When AlBaZn2 [R3m, No. 160] is calculated with vdW-DF-cx, the average volume per atom is 24 Å³/atom.
When InNb2Rh2 [I4/mmm, No. 139] is calculated with HSE06 (remark: doubtful: it relaxed to a cell whose proportions differ from the given one's by over 8%), the average volume per atom is 17 Å³/atom.
We ran r2SCAN on Al4CrRu5 [P4/mmm, No. 123] and found that its average volume per atom is 13 Å³/atom.
We ran PET-MAD-S 1.6 (machine-learned potential) on CuIn3La3Pt2 [P-62m, No. 189] and found that its average volume per atom is 24 Å³/atom.
When Ag2S3Si [P21/c, No. 14] is calculated with HSE06, the average volume per atom is 22 Å³/atom.
We ran PBEsol on Hf5O2Zn2Zr [Amm2, No. 38] and found that its average volume per atom is 16 Å³/atom.
We ran r2SCAN on ullmannite-type BiIrS and found that its average volume per atom is 20 Å³/atom.
We ran MACE-MPA-0 (machine-learned potential) on Cd5ZnS2Se4 [P31m] and found that its average volume per atom is 28 Å³/atom.
When B2V2Zr [I4/mmm, No. 139] is calculated with PET-OMat-S (machine-learned potential), the average volume per atom is 12 Å³/atom.
When Hg3Se2Te3Zn2 [Cm, No. 8] is calculated with r2SCAN, the average volume per atom is 30 Å³/atom.
We ran r2SCAN on CaTi2N3 [Immm] and found that its average volume per atom is 12 Å³/atom.
When TiRu4Si3 [Pmmm] is calculated with LAK, the average volume per atom is 13 Å³/atom.
We ran rev-vdW-DF2 on Sb2SnSe5 [P1] and found that its average volume per atom is 32 Å³/atom.
When Mg4GaSn [P4/mmm] is calculated with LDA, the average volume per atom is 23 Å³/atom.
When Br5ClRb2Sn [I4mm, No. 107] is calculated with HSE06, the average volume per atom is 35 Å³/atom.
When Mo2NbTa8Ti [P-1, No. 2] is calculated with PBEsol, the average volume per atom is 17 Å³/atom.
When BeHgTe3Zn [Imm2, No. 44] is calculated with PBEsol, the average volume per atom is 28 Å³/atom.
We ran PBEsol on Cu4Pt5 [I4/mmm, No. 139] and found that its average volume per atom is 14 Å³/atom.
When La2AgZn [Pm] is calculated with HSE06, the average volume per atom is 28 Å³/atom.
We ran PBEsol on AlAs2In2N [I-4m2, No. 119] and found that its average volume per atom is 22 Å³/atom.
We ran EAM (force field) on Ag3Al2Cu2 [R3m, No. 160] and found that its average volume per atom is 16 Å³/atom.
We ran r2SCAN on VB3 [C2/m] and found that its average volume per atom is 8 Å³/atom.
We ran SevenNet-0 (machine-learned potential) on Fe5PdPt [Cm, No. 8] and found that its average volume per atom is 13 Å³/atom.
When UCuSb2 [P4/nmm] is calculated with CHGNet 0.3.0 (machine-learned potential), the average volume per atom is 22 Å³/atom.
As measured, PbHfO3 (Pbam) has a volume of 14.10 Å³/atom (100 K, diffraction). We ran r2SCAN on PbHfO3 [R-3] and found that its average volume per atom is 17 Å³/atom.
When BaCd2Cs2S4 [C2/m, No. 12] is calculated with PET-OMat-S (machine-learned potential), the average volume per atom is 34 Å³/atom.
As measured, Sr5Nb4O15 (P-3c1) has a volume of 13.30 Å³/atom (293 K, diffraction). We ran MACE-MPA-0 (machine-learned potential) on Sr5Nb4O15 [P-3m1] and found that its average volume per atom is 14 Å³/atom.
When SnGeO3 [R-3] is calculated with vdW-DF, the average volume per atom is 17 Å³/atom.
When Po3Ra [P4/mbm, No. 127] is calculated with PET-MAD-S 1.6 (machine-learned potential), the average volume per atom is 41 Å³/atom.
We ran SCAN on CsKS [Pnma, No. 62] and found that its average volume per atom is 35 Å³/atom.
When AlGa2Ni3 [P-3m1, No. 164] is calculated with r2SCAN, the average volume per atom is 12 Å³/atom.
We ran PET-MAD-S 1.6 (machine-learned potential) on AgInPtSc [F-43m, No. 216] and found that its average volume per atom is 18 Å³/atom.